DFT results

| compound | symmetry | system | observed | functional | remark | result |
|---|---|---|---|---|---|---|
| MgSiO3 | C2/m, #12 | - | MgSiO3 (Pbca): volume 10.43 Å³/atom (diffraction) | PBE | - | atomic volume 10.4 Å^3/atom |
| 2H-MoSe2 | P63/mmc | neutral Mo-on-Se antisite, under +3.6% of biaxial strain in the (0001) plane, 24-atom cell | MoSe2 (P63/mmc): band gap 1.1 eV (n-type) | rev-vdW-DF2 | - | theoretical largest energy gap near the Fermi level 0.249 eV; theoretical HOMO-LUMO gap 0.000 eV |
| (10-10) ordered Sn0.5Ge0.5 surface | P6_3mc, #186 | H-terminated 7.5 Å slab | - | r2SCAN | - | EA 3.61 eV |
| (100) In3AsSb2 surface | I-4m2, #119 | 4.5 Å slab | - | WC | doubtful: it includes the strain energy of another functional's geometry | surface energy σ 0.38 J/m2 |
| body-centered cubic Ba | - | C_i⁰ center, 32 atoms per supercell | - | r2SCAN+D3(BJ) | - | density of states N(E) averaged over approximately EF ± 0.4 eV 1.337 states/eV per atom |
| wurtzite InN | P63mc | C substituting for N, 1 in 18 | - | PBE | - | cell length a 3.583 Å; lattice constant c 5.817 Å; mean dopant-site bond length (CN = 4) 2.190 Å; relative change in volume per atom 0.472 % |
| rock-salt PbSe | Fm-3m | (110) surface, 8.8 Å film | - | HSE06 | - | IP 5.14 eV |
| (110) B2 GaCo surface | Pm-3m, #221 | 16.3 Å slab | - | PBE | - | density of states N(E) averaged over approximately EF ± 0.2 eV 0.605 states/eV per atom |
| ordered Sb2Se1.5Te1.5 | C2/m, #12 | - | - | PBEsol | - | atomic volume 28.9 Å^3/atom |
| ordered Si0.5Ge0.5 | Pmma, #51 | Li_i⁰ center, 32-atom supercell, Ge-rich conditions | - | PBE | - | formation enthalpy 0.29 eV |
| Y2Al3In3N8 | R-3m | - | - | PBEsol | - | hole effective mass (harmonic mean over directions) 0.731 m0; maximum zone-centre phonon frequency ω_max of the modelled cell 661.1 1/cm |
| B3 AlSb | - | - | volume 28.86 Å³/atom (diffraction) | PBE+D3 | - | atomic volume 29.9 Å^3/atom |
| (11-20) CaCd2P2 surface | P-3m1, #164 | 4.3 Å slab | - | PBE | - | IP 4.65 eV |
| (11-20) GaAlBAs3 surface | P3m1, #156 | 9.6 Å slab | - | r2SCAN | - | EA 4.33 eV |
| (010) ordered Sn0.25Si0.25Ge0.5 surface | Fmm2, #42 | H-terminated 14.8 Å slab | - | PBE+D3 | - | EA 4.08 eV |
| Nb | Im-3m | - | a = 3.3 Å (293 K, X-ray diffraction), density 8.56 g/cm³ (bcc) | PBEsol | - | cell length a 3.271 Å; density 8.820 g/cc; average nearest-neighbor distance 2.832 Å; minimum distance between any two atoms 2.832 Å |
| LiBiO3 | R-3c, #167 | - | LiBiO3 (Pccn): band gap 1.63 eV | HSE06@PBE | doubtful | theoretical largest energy gap near the Fermi level 1.495 eV |
| GaBNP | P-6m2, #187 | S_N center, 1 of 9 replaced | - | PBE+D3(BJ) | - | cell length a 3.220 Å; lattice constant c 6.565 Å; mean dopant-site bond length (CN = 3) 2.235 Å; relative change in volume per atom -1.166 % |
| galena (PbS) | Fm-3m, #225 | (001) facet, 11.8 Å slab | - | TPSS | doubtful: it includes the strain energy of another functional's geometry | surface energy σ 0.15 J/m2 |
| NbW2MoS8 | P-6m2 | neutral W interstitial, 36-atom cell | - | GFN1-xTB (tight binding) | doubtful: the cells may differ in a second way, such as a distortion that only some of them made, so their differences needn't come from the stated change | density of states N(E) averaged over approximately EF ± 0.4 eV 0.423 states/eV per atom |
| KZnBi | P4/nmm, #129 | Ga_Zn center, dopant: Ga, 25% | - | MS2 | - | theoretical HOMO-LUMO gap 0.000 eV |
| In2GaAlN4 | I-4, #82 | Ga_i⁰ center, 32 atoms per supercell, pure elements as reference | - | LDA | doubtful: it includes the strain energy of another functional's geometry | formation enthalpy 5.35 eV |
| BAs | P-6m2, #187 | two-dimensional crystal, thickness 1 layer | bulk BAs (zinc blende, F-43m): smallest direct gap 4.12 eV (300 K, spectroscopic ellipsometry) | LDA | - | theoretical Eg^dir 0.740 eV |
| rutile VO2 | P42/mnm | (100) surface, 6.9 Å film | - | PBE | - | average nearest-neighbor distance 1.839 Å; slab thickness d between the centres of the outermost atoms 6.529 Å; minimum distance between any two atoms 1.785 Å |
| BeCd2SSe2 | Imm2 | (010) surface, 12.3 Å film | - | HSE06@PBE | - | EA 3.82 eV |
| (0001) α-quartz GeO2 surface | P3_221, #154 | 15.2 Å slab | - | r2SCAN | - | EA 4.45 eV |
| (0001) Ti3Se4 surface | P6_3/m, #176 | 8.9 Å slab | - | PBEsol | - | work function Φ 4.54 eV |
| Cs2PbSnI4Br2 | Pmmm, #47 | - | - | SevenNet-l3i5 (machine-learned potential) | - | bulk elastic modulus 18 GPa |
| VMoN2 | P6_3/mmc, #194 | - | - | LDA | - | cell length a 2.779 Å; lattice constant c 10.75 Å |
| (110) PbSnTe2 surface | P4/mmm, #123 | 6.4 Å slab | - | SevenNet-l3i5 (machine-learned potential) | - | surface energy σ 0.11 J/m2 |
| (10-10) RbC8 surface | P6/mmm, #191 | 4.3 Å slab | - | PBE | - | average nearest-neighbor distance 1.485 Å; slab thickness d between the centres of the outermost atoms 3.529 Å; minimum distance between any two atoms 1.243 Å |
| SnSiO4 | C2221 | N substituting for O (site 1 of 2), 1 in 16 | - | PBEsol | - | M_tot per cell 1 Bohr magnetons; largest local spin magnetic moment μ_spin 0.564 Bohr magnetons |